Calculated properties

MnP-type vanadium arsenide
functional: PBE
density: 6.83 g/cm³
energy above competing phases: 0 meV/atom
cohesive energy: 4.68 eV/atom
states at Fermi level: 0.52 per eV per atom
experiment: density = 6.28 g/cm³

KF2 (I4/mmm)
functional: HSE06
calculated band gap: 2.70 eV

Zr2Co3Sn (P-3m1)
functional: r2SCAN
volume: 15.8 Å³ per atom

BaCo2O4 (P212121, #19)
functional: r2SCAN+U
net moment: 0.00 μB per atom

La2Be2I (P63/mmc)
functional: PBE
volume: 25.7 Å³ per atom

CoSO4·H2O (C2/c)
functional: r2SCAN+rVV10
density: 3.34 g/cm³
energy above competing phases: -24 meV/atom
cohesive energy: 4.36 eV/atom
experiment: density = 3.075 g/cm³ (298 K)

IrTeBr (P3m1)
functional: r2SCAN
density: 8.07 g/cm³
energy above competing phases: 21 meV/atom
cohesive energy: 3.91 eV/atom

C2CuS2 (P6/mmm, #191)
functional: r2SCAN+rVV10
volume: 15.4 Å³ per atom

KSiF5 (P42/mmc)
functional: PBE
volume: 20.0 Å³ per atom

rhombohedral tungsten disulfide
functional: r2SCAN+D4
density: 7.53 g/cm³
energy above competing phases: -920 meV/atom
experiment: density = 7.73 g/cm³ (3R)

Ag2EuSi2 (I4/mmm, #139)
functional: r2SCAN
largest atomic moment: 6.76 μB
magnetisation: 0.00 T
size of the spin polarisation at Fermi level: 0.0 %
lead of parallel spins over the best other order: -17 meV per magnetic atom

Cl4Cs3Fr (Pm-3m, #221)
functional: r2SCAN+rVV10
volume: 42.2 Å³ per atom

copper iron selenide (R3m, #160)
functional: r2SCAN
net moment: 0.00 μB per atom

alpha-thorium silicate
functional: r2SCAN0
calculated band gap: 8.19 eV

cubic antiperovskite CuNNi3
functional: PBE
largest atomic moment: 0.22 μB
magnetisation: 0.16 T
size of the spin polarisation at Fermi level: 17 %

Mn9Al (P21)
functional: r2SCAN
density: 6.09 g/cm³
energy above competing phases: 13 meV/atom
cohesive energy: 3.32 eV/atom
states at Fermi level: 0.46 per eV per atom

sodium tetrafluoroaluminate (Cmcm, #63)
functional: PBE
shear modulus: 38.2 GPa
Young's modulus: 96 GPa

indium oxyfluoride (P42/m, #84)
functional: r2SCAN
net moment: 0.00 μB per atom

Ca2Pt2Cd (Immm)
functional: r2SCAN
volume: 22.3 Å³ per atom

InVO4 (Cmcm)
functional: PET-OMAD, Reuss's bound at 300 K (on a structure that the potential relaxed and DFT didn't)
Reuss bulk modulus at 300 K by a learned potential: 75 GPa
experiment: bulk modulus = 69 GPa (CrVO4-type)

MgSb2O4 (I4/mmm)
functional: HSE06
calculated band gap: 1.98 eV

FeLa2O6V (P-1, #2)
functional: r2SCAN+U
density: 6.54 g/cm³
energy above competing phases: 24 meV/atom

Cs6GaSb3 (P21/m, #11)
functional: PBE
volume: 47.0 Å³ per atom
experiment: volume = 44.01 Å³/atom (diffraction)

ZnAl3SiN5 (P1)
functional: r2SCAN
net moment: 0.00 μB per atom

Sr(ClO4)2 (I-4)
functional: r2SCAN
energy of formation: -0.69 eV per atom
experiment: Sr(ClO4)2 (phase not stated): formation enthalpy = -772.8 kJ/mol, or -0.7281 eV/atom (298 K)

AlCo3U2 (P63/mmc, #194)
functional: r2SCAN
volume: 14.6 Å³ per atom

NiPTi (Pnma, #62)
functional: PBE
energy of formation: -1.09 eV per atom

zirconium trichloride (Cmcm, #63)
functional: r2SCAN+D4
net moment: 0.00 μB per atom

MnP9F2 (P-3m1)
functional: r2SCAN+rVV10
remark: the magnetic order is undecided
largest atomic moment: 4.24 μB
magnetisation: 0.25 T
lead of parallel spins over the best other order: 0.0 meV per magnetic atom

α-Cs3Sb2Cl9 (P321)
functional: PBE
net moment: 0.00 μB per atom

B2Co3Zr (P6/mmm, #191)
functional: r2SCAN
density: 7.90 g/cm³
cohesive energy: 5.85 eV/atom
states at Fermi level: 0.489 per eV per atom

Cs4CuNi3O8 (Amm2, #38)
functional: r2SCAN
volume: 21.9 Å³ per atom